Computed values

GeZnSnO4 (Pmma) was studied in DFT-PBE, where its volume per atom equals 13.5 Å³ per atom.
Within PET-MAD-S 1.6 (machine-learned potential), Ga9Pt2Y3 (No. 71) (-0.5% (100) biaxial strain) is found to have a volume per atom of 18.0 Å³ per atom.
When InLi (Fd-3m) is measured, the volume is 19.53 Å³/atom (diffraction). Within DFT (r2SCAN), InLi (No. 227) is found to have a volume per atom of 19.8 Å³ per atom.
ZrTi6PtSi8 (Pm) was studied in PET-OMat-S (machine-learned potential), where its volume per atom equals 15.3 Å³ per atom.
Within DFT-PBEsol, N5Nb2Ta2V (No. 12) (under 6 GPa) is found to have a volume per atom of 10.0 Å³ per atom.
B2NP (No. 160) was studied in MACE-MPA-0 (machine-learned potential), where its volume per atom equals 9.0 Å³ per atom.
Within PBE+U, Sr4La2Mn6O13 (Fmmm) is found to have a volume per atom of 15.4 Å³ per atom.
Within MACE-MPA-0 (machine-learned potential), HfO6Sn2 (No. 139) is found to have a volume per atom of 11.0 Å³ per atom.
Experiment gives MnSnO3 (R-3) a volume of 12.02 Å³/atom (diffraction). MnSnO3 (R3c) was studied in DFT-PBEsol, where its volume per atom equals 11.7 Å³ per atom.
Within LAK, C2MoTi (No. 166) is found to have a volume per atom of 10.4 Å³ per atom.
N4Nb2TaZr (No. 187) ([0001] axis strained uniaxially by -1.5%) was studied in DFT-PBEsol, where its volume per atom equals 10.6 Å³ per atom.
Within DFT-PBE, Al2GaSb3 (No. 164) is found to have a volume per atom of 24.1 Å³ per atom.
Within DFT (r2SCAN), O2SnZn (No. 166) is found to have a volume per atom of 12.5 Å³ per atom.
When CaZn2Sb2 (P-3m1) is measured, the volume is 25.50 Å³/atom (diffraction). CaZn2Sb2 (P-3m1) was studied in DFT-PBE, where its volume per atom equals 26.0 Å³ per atom.
Si4Ta3Zr (No. 25) was studied in DFT (LDA), where its volume per atom equals 15.7 Å³ per atom.
Within DFT (r2SCAN), half-Heusler ScNiSb (F-43m) is found to have a volume per atom of 18.8 Å³ per atom.
IrPt6Rh (No. 187) was studied in DFT-PBEsol, where its volume per atom equals 14.8 Å³ per atom.
In the lab, Fe3Ge (P63/mmc) shows a volume of 12.21 Å³/atom (diffraction). Within DFT (LDA), L12 Fe3Ge is found to have a volume per atom of 11.2 Å³ per atom.
ordered Si0.5Ge2.5N4 (No. 6) (-1.2% (001) biaxial strain) was studied in CHGNet 0.3.0 (machine-learned potential), where its volume per atom equals 12.3 Å³ per atom.
YPbCo3O7 (Cm) was studied in PBE+U, where its volume per atom equals 14.0 Å³ per atom.
Within MACE-MPA-0 (machine-learned potential), ordered WGe0.25Si1.75 (No. 38) is found to have a volume per atom of 13.7 Å³ per atom.
Al2LiNi (No. 225) (under 8 GPa) was studied in MS2, where its volume per atom equals 11.7 Å³ per atom.
Ge2MgO5W (No. 156) was studied in rVV10, where its volume per atom equals 14.5 Å³ per atom.
Mo9PtNiCu (P4mm) was studied in MACE-MPA-0 (machine-learned potential), where its volume per atom equals 14.9 Å³ per atom.